Calculated properties

* B-Nb2O5 [C2/c]: LAK volume 12.6 A^3/atom [observed: volume = 11.91 Å³/atom (diffraction)]
* NdTe [Fm-3m]: DFT-PBE (remark: without LO-TO splitting) top zone-centre optical mode 136 1/cm
* ThO2 [Fm-3m], +1.8% shear strain between [001] and [110]: vdW-DF-cx strain energy per atom 1.139 meV/atom, shear stress τ 1.408 GPa
* A7 antimony, uniaxial strain ε = +1.5% along [11-20]: PET-MAD-S 1.6 (machine-learned potential) strain energy per atom 1.186 meV/atom, uniaxial stress (+ tensile, − compressive) 0.814 GPa
* InGaSe2 [R3m]: PBE+D3 isotropic shear modulus μ (Hill approximation) 15.99 GPa, VRH Young's modulus 40.77 GPa, single-crystal elastic constant C11 74.61 GPa, single-crystal elastic constant C12 23.54 GPa, single-crystal elastic constant C13 14.65 GPa
* Rb3Au3Sb2 [R-3m], -2.25% axial strain along [0001] at fixed cross-section: DFT-PBE hole effective mass (harmonic mean over directions) 0.464 m_0, strain energy per atom 2.300 meV/atom, uniaxial stress (+ tensile, − compressive) -0.942 GPa
* chalcopyrite-type NaPN2, (001) plane strained biaxially by -2.4%: DFT-PBE CBM effective mass 0.76 m_0
* zinc-blende ZnS [F-43m]: PBE0 computed band gap 4.14 eV [observed: band gap = 3.8 eV (sphalerite, p-type)]
* Sc3AlO6 [Cm]: DFT-PBE minimum first-shell coordination distance d_min of O 1.851 Å, longest O–neighbour distance in the first coordination sphere 2.386 Å
* Ti3CN2 [Immm], (010) plane strained biaxially by +2.4%: DFT-r2SCAN volume 10.1 A^3/atom
* BiSbS2I2 [Pmn21], uniaxial strain ε = +0.5% along [100]: PBE+D3(BJ) (remark: without LO-TO splitting) top zone-centre optical mode 310 1/cm
* MgPdTe4 [P21/c]: DFT-PBE density of electronic states g(E) within roughly 0.4 eV on either side of the Fermi level 0.457 states/eV per atom
* zinc tetraphosphide [P21/c]: SevenNet-l3i5 (machine-learned potential) lowest zone-center optical phonon frequency (negative if imaginary) -81.89 1/cm
* CaAgAs [P63/mmc], in the unit cell of SrAgAs: DFT-PBE (remark: doubtful) density of electronic states g(E) within roughly 0.2 eV on either side of the Fermi level 0.024 states/eV per atom
* Fe3N4 [Fd-3m]: LDA+U computed band gap 0.00 eV
* RuCo2PtSi8 [R3m]: WC (remark: doubtful: it includes the strain energy of another functional's geometry) formation energy from the elements -0.47 eV per atom
* LaZrBr2 [R3m], +1% biaxial strain in the (0001) plane: PBE+D3(BJ) average Fermi velocity 0.980 10⁵ m/s, strain energy per atom 1.357 meV/atom, average of the two in-plane principal stresses (tension taken as positive) 0.716 GPa
* Pb6Se3TeS2 [P2]: PET-OMat-S (machine-learned potential) formation energy from the elements -0.52 eV per atom
* Sb4S3SeTe2, nanosheet, uniaxial strain of +1% parallel to the shortest primitive vector: PW91 (remark: doubtful) electron affinity χ 4.61 eV
* GeSi3O8 [Fmm2], at 6 GPa: DFT-r2SCAN volume 17.5 A^3/atom
* SnSrNb2O6 [P4/mmm]: MACE-MPA-0 (machine-learned potential) formation energy from the elements -2.46 eV per atom
* Ba2AgSb [Fm-3m], +2.25% shear strain between [110] and [001]: DFT-PBE (remark: without LO-TO splitting) top zone-centre optical mode 91 1/cm
* Li2SrHfGe2 [P-62m], -3.6% axial strain along [11-20] at fixed cross-section: DFT-PBE mean nearest-neighbour distance 2.729 Å, minimum first-shell coordination distance d_min of Li 2.607 Å, longest Li–neighbour distance in the first coordination sphere 2.828 Å
* TiPd [Pmma], at 9 GPa: DFT-PBEsol lattice parameter a 4.463 Å, b lattice parameter 2.714 Å, c-axis length 4.755 Å, theoretical density 8.895 g/cm^3, mean nearest-neighbour distance 2.669 Å, Pd-site bond length averaged over the 12 nearest neighbours 2.730 Å [observed: TiPd (Pmma): a = 4.55 Å (powder, X-ray diffraction, on the paper's own axes)]
* W3SnS7Se [P3m1]: MACE-MPA-0 (machine-learned potential) (remark: doubtful: it includes the strain energy of another functional's geometry) formation energy from the elements -0.52 eV per atom
* Pt [Fm-3m]: RPBE density of electronic states g(E) within roughly 0.2 eV on either side of the Fermi level 1.762 states/eV per atom, average Fermi velocity 4.360 10⁵ m/s
* W3MoSe3Te5 [Pm]: DFT (LDA) volume 23.0 A^3/atom
* SiGe5N8 [Pm], +0.75% uniaxial strain along [001]: DFT-r2SCAN CBM effective mass 0.29 m_0
* AlIn3N4 [Cm]: DFT (LDA) Al-site bond length averaged over the 4 nearest neighbours 1.940 Å
* AuPbO2 [P63/mmc], uniaxial strain ε = +1.6% along [0001]: DFT-PBEsol volume 18.2 A^3/atom
* silica [Cmce]: DFT-PBEsol longest O–neighbour distance in the first coordination sphere 1.621 Å
* ReMoS6 [P4/mmm], at 4 GPa: rSCAN (remark: doubtful) density of electronic states g(E) within roughly 0.2 eV on either side of the Fermi level 0.744 states/eV per atom